DFT results

Task: estimate the the Hubbard-I limit (on PBEsol, with multiplets scaled to measurement) result for Ba2EuBiO6 [R-3].
Answer: f-ion valence in the Hubbard-I approximation 3 and VB → f electron transfer energy in the Hubbard-I limit 3.3 eV

Task: estimate the r²SCAN+rVV10 result for Tl3OI [R-3].
Answer: net spin moment 0.00 Bohr magnetons per atom